First-principles data

1. Ga2AsI in Cm: PET-OMat-S (machine-learned potential) (remark: doubtful: it includes the strain energy of another functional's geometry) formation energy from the elements -0.19 eV atom⁻¹
2. K2SiF6, (110) film, about 12 Å thick, with Br for the outermost F: r2SCAN meta-GGA E_vac − E_VBM 4.31 eV
3. galena (lead monosulfide) in Fm-3m: PET-OMat-S (machine-learned potential) atomic volume 27.0 Å3/atom; vs experiment: volume = 26.15 Å³/atom (diffraction)
4. WGeSi in Cm, Sb substituting for Ge (site 3 of 5), 20% Sb: r2SCAN+rVV10 N(E) within ~0.4 eV of E_F 0.189 states/eV per atom
5. Pd5Pt7Zn2Al2 in I-42m: PET-OMat-S (machine-learned potential) Voigt–Reuss–Hill shear modulus 51.94 GPa, E_Hill 142.1 GPa, highest Gamma-point phonon wavenumber of the calculated cell 222.0 1/cm, enthalpy of mixing ΔH_mix from the P4/mmm end members Pt6ZnAl and Pd6ZnAl -7.661 meV per atom, Poisson's ratio (Voigt–Reuss–Hill average) 0.368, polycrystalline P-wave velocity 4.154 km/s
6. PdSeS in Pca21, (100) surface, 5.8 Å film: PET-MAD-S 1.6 (machine-learned potential) specific surface energy 0.48 J/m^2
7. tantalum molybdenum sulfide TaMoS4 in Pm, two-dimensional structure, 1L nanosheet: DFT (PBE) (remark: doubtful: it includes the strain energy of another functional's geometry) formation energy from the elements -0.97 eV atom⁻¹
8. MgCd3I8, sheet: PBE+D4 electron affinity (EA) 4.01 eV
9. aluminum orthotantalate in C2/m: DFT (PBEsol) mean separation ⟨d⟩ between tantalum and its 6 closest neighbors 2.006 Å
10. cubic Mn3Ga in Fm-3m, Ti substituting for Mn (next to 8 Mn), 1 in 24: DFT (PBE) (remark: not the ground state; doubtful) unit-cell parameter a 5.777 Å, mean dopant–neighbour distance over the 8 closest atoms 2.548 Å, per-atom volume change ΔV/V_0 1.346 %
11. aluminium arsenide, (110) slab, film thickness ~12 Å: DFT (PBEsol) calculated energy gap 0.97 eV
12. β-Si3N4 in P63/m: PBE0@PBE calculated energy gap 6.42 eV; vs experiment: Si3N4 (amorphous): band gap = 5.0 eV (stoichiometric)
13. barium aluminum silicide Ba3Al2Si2 in Immm: DFT (PBE) N(E) within ~0.4 eV of E_F 0.516 states/eV per atom
14. barium strontium oxide BaSrO2 in R-3m, (11-20) facet, slab thickness = 7.6 Å: HSE06@PBE E_vac − E_VBM 4.10 eV
15. titanium niobium nitride Ti7NbN8 in C2/m, neutral titanium vacancy (site 2 of 4), 32 atoms/cell: r2SCAN meta-GGA N(E) within ~0.4 eV of E_F 0.370 states/eV per atom
16. Hg5STe4 in Imm2, (100) surface, 6.8 Å film: PBE+D3 E_vac − E_VBM 5.00 eV
17. diamond cubic elemental silicon(111) in Fd-3m, 6.3-Å-thick slab passivated with hydrogen: rSCAN electron affinity (EA) 3.46 eV
18. HfO2, (100) film, about 7 Å thick: optB88-vdW E_vac − E_VBM 6.05 eV
19. Hf4ZrN5 in R-3m, neutral Hf vacancy (site 1 of 2), 40-atom cell: r2SCAN meta-GGA N(E) within ~0.4 eV of E_F 0.251 states/eV per atom
20. SrPbZrTiO6 in I-4: DFT (PBE) atomic volume 13.3 Å3/atom
21. Cs2Ag4Cl4IBr in Pm: DFT (PBE) (remark: doubtful: it includes the strain energy of another functional's geometry) enthalpy of mixing ΔH_mix from the P21/m end members CsAg2Cl2I and CsAg2Cl2Br 1.015 meV per atom
22. WV3S4Te4 in P3m1: DFT-LDA N(E) within ~0.4 eV of E_F 0.571 states/eV per atom, spin polarization near the Fermi level -24.13 %, largest local spin magnetic moment μ_spin 0.870 Bohr magnetons
23. tin germanide SnGe in P-3m1, (10-10) facet, 7.4-Å-thick slab passivated with hydrogen: rev-vdW-DF2 work function Φ 4.03 eV
24. fcc palladium(110), slab thickness = 9.6 Å: DFT (PBEsol) specific surface energy 1.99 J/m^2; vs experiment: Pd (fcc, Fm-3m): mean surface energy = 2.1 J/m²
25. GaAl2PAs2 in Cm, Te substituting for P, 1 in 6: vdW-DF-cx (remark: doubtful: it includes the strain energy of another functional's geometry) ΔE_sub 1.43 eV
26. Lu2Y2N3F3 in Pm: HSE06@PBE calculated energy gap 3.11 eV
27. AuZnGa in P-62m: DFT (PBEsol) (remark: doubtful) N(E) within ~0.2 eV of E_F 0.264 states/eV per atom
28. tantalum tungsten molybdenum silicide TaWMoSi6 in Fmm2, (100) facet, slab thickness = 6.8 Å: DFT (PBEsol) N(E) within ~0.2 eV of E_F 0.808 states/eV per atom
29. Ti3SeS2 in P-6m2: DFT (PBEsol) N(E) within ~0.4 eV of E_F 0.373 states/eV per atom
30. moncheite (platinum ditelluride), tellurium-site phosphorus, 1-in-18 replacement: DFT (PBE) N(E) within ~0.4 eV of E_F 0.371 states/eV per atom
31. Cd2SeS in P-4m2: LAK highest Gamma-point phonon wavenumber of the calculated cell 263.9 1/cm
32. WSSe in P-3m1, two-dimensional structure, 3-layer slab: DFT-LDA (remark: doubtful) electron affinity (EA) 4.55 eV